DFT results

| Formula | Symmetry | System | expt. | Theory | Remark | Computed band-gap energy [eV] |
|---|---|---|---|---|---|---|
| SrCu2O3 | Cmmm, orthorhombic | uniaxial [001] strain of -3% | - | PBEsol+DMFT | - | 1.25 |
| NbMo3CN3 | P3m1, trigonal | +2.4% equibiaxial strain in (0001) | - | r²SCAN | - | 0.00 |
| Pb4Ga4GeS12 | P-421c, tetragonal | +1.2% equibiaxial strain in (001) | unstrained Pb4Ga4GeS12 (P-421c): band gap = 2.28 eV (optical absorption edge) | HSE06 | - | 3.25 |
| Mn3FeCo2Ni6 | Pmm2, orthorhombic | - | - | HSE06 | - | 0.00 |
| Ti4IrRh3As4 | P-43m, cubic | using the Hf4IrRh3As4 cell parameters | - | LDA | - | 0.76 |
| Mo3ReS6Te2 | Imm2, orthorhombic | -1.5% equibiaxial strain in (010) | - | rev-vdW-DF2 | - | 0.00 |
| Ti2Fe3Al | P4/mmm, tetragonal | ε = +3% along [001], all other strain components zero | - | HSE06 | - | 0.00 |
| BaTi2O5 | Pnma, orthorhombic | +0.75% equibiaxial strain in (100) | unstrained BaTi2O5 (C2): band gap = 3.4 eV (single crystal, optical absorption edge) | GW (G0W0@r2SCAN) | - | 4.80 |
| GaAlSe3 | Cmc21, orthorhombic | +2.4% biaxial strain parallel to (010), zero out-of-plane strain | - | HSE06+D3(BJ) | - | 2.37 |
| Pb2HgSnTeSe3 | Pm, monoclinic | at 3 gigapascals | - | HSE06 | - | 0.00 |
| Ta2WMo6 | C2/m, monoclinic | - | - | HISS | - | 0.00 |
| ReO3-type FeF3 | Pm-3m, cubic | up-down-up-down spin configuration | - | OFR2 | doubtful: the gap is so narrow that the bands may be crossed or inverted | 0.14 |
| Co2Au3In2Bi | Pmm2, orthorhombic | at 8 gigapascals | - | PBEsol+DMFT | - | 0.00 |
| Ru2CoNiAl4 | P4mm, tetragonal | - | - | LDA (VWN) | - | 0.00 |
| C14H12Cl6Si2 | P-1 | at 1.5 GPa | - | DD-PBE0 | - | 6.48 |
| Pb2Hg4SSe5 | P3m1, trigonal | - | - | HSE06 | - | 0.55 |